Calculations on the (20-23) surface of BaZnGe in P63/mmc with r2SCAN yield a specific surface energy of 0.76 J m-2. Calculations on Fe2 P4 Pd1 Ru1 in No. 11 with r2SCAN+rVV10 yield a formation enthalpy of -0.46 eV/atom. With r2SCAN, we obtain for Nb13 O15 V2 in No. 123 a maximum atomic magnetic moment μ$_{max}$ of 1.37 μ_B, a magnetisation μ$_{0M}$ of 0.00 T, a magnitude of the spin polarization at the Fermi level of 0.00 % and a FM stabilisation energy against the most favourable competing order of -99 meV per magnetic atom. Calculations on YCoC in P4/mmm with r2SCAN yield a formation enthalpy of -0.30 eV/atom. With r2SCAN, we obtain for Fe2 Mg2 O5 in No. 164 a net magnetization μ₀M with unconstrained spin directions of 0.00 T and a net moment per magnetic atom from an unconstrained noncollinear calculation of 0.00 μ_B. With r2SCAN, we obtain for Cr2 Cu2 Mn1 Sr3 W1 in No. 164 a maximum atomic magnetic moment μ$_{max}$ of 3.85 μ_B, a magnetisation μ$_{0M}$ of 0.00 T and a magnitude of the spin polarization at the Fermi level of 0.00 %. Calculations on Pt4 Si1 in No. 123 with r2SCAN yield a formation enthalpy of -0.47 eV/atom. With r2SCAN, we obtain for Cu3 Ge1 in No. 221 a computed E$_{g}$ of 0.00 eV. Calculations on Ag3GaI6 in C2 with the RPA on the volume (on r2SCAN's orbitals) yield a V$_{0}$ (RPA) of 36.41 Å³ per atom. With r2SCAN, we obtain for Al2 O5 Rh1 in No. 14 (remark: the magnetic order is undecided) a net magnetic moment μ of 0.10 μ_B/atom. With r2SCAN, we obtain for Lu1 Ni7 O12 (110) in No. 204 a specific surface energy of 1.73 J m-2. With r2SCAN, we obtain for LiLaY2TiO7 in P21 a net magnetic moment μ of 0.00 μ_B/atom. Calculations on the (001) surface of HfMnSiH in P4/nmm with r2SCAN yield a specific surface energy of 1.69 J m-2. With optB86b-vdW, we obtain for Ge1 S6 Sb2 Ti1 in No. 182 (spin polarisation off) a volume of 23.6 Å³ per atom. Calculations on As2 Co3 Pd1 in No. 99 with r2SCAN yield a formation enthalpy of -0.10 eV/atom. With r2SCAN, we obtain for Bi1 O4 P1 (100) in No. 198 an E$_{vac}$ − E$_{VBM}$ of 7.29 eV. Calculations on Mo1 N2 Ni1 in No. 160 (double counting: fixed, bands: r2scan, kelvin: 600) with r2SCAN+DMFT at 600 K with a fixed double counting, paramagnetic yield a paramagnetic DMFT band gap of 0.0 eV, a maximum persistent local moment μ$_{loc}$ (one Cartesian component, paramagnetic DMFT) of 1.33 μ_B and a maximum instantaneous local moment along a single axis (DMFT) of 1.66 μ_B. With r2SCAN+U, we obtain for KFe2Ge4O11(OH) in C2/m a formation enthalpy of -1.82 eV/atom. With HSE06, we obtain for B4 O7 Sr1 in No. 92 a net magnetic moment μ of 0.00 μ_B/atom. With r2SCAN+rVV10, we obtain for As1 La4 O2 in No. 12 a maximum atomic magnetic moment μ$_{max}$ of 0.08 μ_B, a magnetisation μ$_{0M}$ of 0.02 T and a magnitude of the spin polarization at the Fermi level of 9 %. Calculations on Ni1 Sb2 Te5 in No. 1 with r2SCAN+rVV10 yield a formation enthalpy of -0.13 eV/atom. With r2SCAN, we obtain for CsMgCl3·6H2O in C2/c a net magnetic moment μ of 0.00 μ_B/atom. Calculations on C1 Ir1 Mn3 in No. 221 with r2SCAN yield a formation enthalpy of -0.16 eV/atom. With r2SCAN+rVV10, we obtain for C1 N4 Ti2 in No. 62 a formation enthalpy of -1.10 eV/atom. With r2SCAN+rVV10, we obtain for Ba1 Hg1 Sn1 Te4 (010) in No. 23 an E$_{vac}$ − E$_{VBM}$ of 5.48 eV. Calculations on Cu1 O4 Sc2 in No. 14 with r2SCAN yield a volume of 11.1 Å³ per atom. Calculations on Ca2 O6 Pd1 W1 in No. 14 with r2SCAN yield a modulus of rigidity of 64 GPa and an E-modulus of 167 GPa. With r2SCAN+rVV10, we obtain for Hf2 Pt1 S5 in No. 12 a computed E$_{g}$ of 0.69 eV. With r2SCAN, we obtain for Mn3 Sb8 in No. 15 a volume of 26.4 Å³ per atom. Calculations on Co3 Fe3 Pt2 in No. 38 with r2SCAN yield a volume of 12.7 Å³ per atom. Calculations on Br1 Cr1 S1 in No. 59 with r2SCAN+rVV10 (remark: the magnetic order is undecided) yield a net magnetic moment μ of 1.00 μ_B/atom. In experiments on it, the saturation moment per atom is 0.9167 μB (orthorhombic layered van der Waals, single crystal, in a saturating field, magnetization). With r2SCAN+rVV10, we obtain for Cu1 Li1 Si1 Te4 Tl2 in No. 46 (spin polarisation off) a volume of 29.4 Å³ per atom.